Crystal & Symmetry & Case & Theory & Result & expt. \\
\hline
C & - & sheet, +2.4% biaxial strain in its plane & TPSS & E$_{vac}$ − E$_F$ 4.34 eV & - \\
wurtzite magnesium telluride & P6$_3$mc & (0001) plane strained biaxially by -4.5%, remaining dimensions unchanged & GGA-PBEsol & lowest zone-center optical phonon frequency (negative if imaginary) 20.58 cm⁻¹; average high-frequency dielectric constant 5.664; orientationally averaged refractive index in the long-wavelength limit 2.380; double refraction (n$_e$ − n$_o$) 0.027 & - \\
cubic strontium stannate & - & [001] axis strained uniaxially by -2% & GGA-PBE & V/N 13.7 A^3/atom & unstrained SrSnO3 (Pnma): volume = 13.13 Å³/atom (diffraction) \\
monoclinic ordered Ge$_{0.375}$Si$_{0.625}$ & Cm & [100] axis strained uniaxially by +2% & PET-OMAD-S (machine-learned potential) & V/N 21.1 A^3/atom & - \\